At the DFT-PBEsol level, intermetallic Pt2Al in No. 51 (+3% isotropic strain within the (001) plane) shows a cell volume per atom of 15.0 Å³ per atom.
According to Tersoff (force field), CSi5 in No. 155 (+0.5% isotropic strain within the (0001) plane) has a cell volume per atom of 16.0 Å³ per atom.
At the N12 level, LuNi7O12 in Im-3 (remark: doubtful) shows a cell volume per atom of 8.9 Å³ per atom.
At the r2SCAN+D3(BJ) level, C7H5Br2NO2 in No. 2 (at p = 3 GPa) shows a cell volume per atom of 10.4 Å³ per atom. In the lab, C7H5Br2NO2 (P-1) at ambient pressure shows a volume of 12.35 Å³/atom (293 K, diffraction).
At the MACE-MPA-0 (machine-learned potential) level, C4CrSiTi2 in No. 156 shows a cell volume per atom of 11.7 Å³ per atom.
According to hybrid DFT (HSE06), Rb2MgHgF6 in Fm-3m has a cell volume per atom of 16.0 Å³ per atom.
At the vdW-DF3-opt1 level, GeSb4STe6 in P-3m1 shows a cell volume per atom of 29.9 Å³ per atom.
At the DFT (r2SCAN) level, ScTe (scandium monotelluride) in No. 194 (+1% isotropic strain within the (0001) plane) shows a cell volume per atom of 25.6 Å³ per atom. In experiments on unstrained ScTe (P63/mmc), the volume is 24.71 Å³/atom (293 K, diffraction).
At the hybrid DFT (HSE06) level, K2Li2HfSe4 (potassium lithium hafnium selenide) in No. 12 shows a cell volume per atom of 24.4 Å³ per atom.
At the GFN1-xTB (tight binding) level, SiGe7 in P-4m2 shows a cell volume per atom of 24.0 Å³ per atom.
According to AM05, HfNbInC in P-3m1 has a cell volume per atom of 16.2 Å³ per atom.
According to DFT (LDA), CdCu2GeTe4 in No. 121 (+1.2% isotropic strain within the (001) plane) has a cell volume per atom of 27.5 Å³ per atom.
At the DFT (r2SCAN) level, trirutile zinc tantalate shows a cell volume per atom of 11.5 Å³ per atom. Experimentally, ZnTa2O6 (Pbcn) has a volume of 11.32 Å³/atom (diffraction).
According to DFT (r2SCAN), Ca2Au2AsSb in P3m1 has a cell volume per atom of 24.0 Å³ per atom.
According to DFT (r2SCAN), LaRhSi2 (lanthanum rhodium silicide) in No. 63 has a cell volume per atom of 19.3 Å³ per atom.
According to DFT (r2SCAN), BaSrO2 (barium strontium oxide) in No. 123 has a cell volume per atom of 19.4 Å³ per atom.
At the PET-MAD-S 1.6 (machine-learned potential) level, Ca4ZnSe5 (calcium zinc selenide) in No. 166 shows a cell volume per atom of 24.6 Å³ per atom.
At the DFT (r2SCAN) level, intermetallic NiCd6 in No. 166 shows a cell volume per atom of 19.3 Å³ per atom.
According to DFT-PBEsol, BaHfO6SrV in No. 216 (ferromagnetic order) has a cell volume per atom of 12.7 Å³ per atom.
According to PET-MAD-S 1.6 (machine-learned potential), BaCd2N4SrZn2 in No. 38 has a cell volume per atom of 17.7 Å³ per atom.
At the DFT-PBEsol level, intermetallic Ru3Rh4Co in No. 38 shows a cell volume per atom of 13.1 Å³ per atom.
According to MACE-MPA-0 (machine-learned potential), N2TeZr2 in No. 164 has a cell volume per atom of 16.9 Å³ per atom.
At the DFT (r2SCAN) level, Ga4SSe5 in C2/m shows a cell volume per atom of 21.6 Å³ per atom.
At the DFT (r2SCAN) level, Cd3Zn3S2Se4 in P3m1 shows a cell volume per atom of 24.5 Å³ per atom.
At the GFN1-xTB (tight binding) level, intermetallic Nb6V in No. 148 shows a cell volume per atom of 17.4 Å³ per atom.
According to r2SCAN+rVV10, intermetallic HfCuSn in No. 194 has a cell volume per atom of 17.9 Å³ per atom.
At the HSE12 level, intermetallic TiCuGa2 in No. 63 shows a cell volume per atom of 14.8 Å³ per atom.
At the hybrid DFT (HSE06) level, Hf4Zn2Sn5 in P2/m shows a cell volume per atom of 21.3 Å³ per atom.
According to MACE-MPA-0 (machine-learned potential), Na2InGaTe4 in Amm2 has a cell volume per atom of 37.3 Å³ per atom.
According to DFT (r2SCAN), Mg3CdN2O in P4/mmm has a cell volume per atom of 11.8 Å³ per atom.
At the PBEsol+U level, AuVF6 (gold vanadium fluoride) in No. 148 (uniaxially strained by +2% along [0001]) shows a cell volume per atom of 13.1 Å³ per atom.
At the rVV10 level, C28H10F8S4 in P21/c shows a cell volume per atom of 11.3 Å³ per atom. Experiment gives it a volume of 11.56 Å³/atom (153 K, diffraction).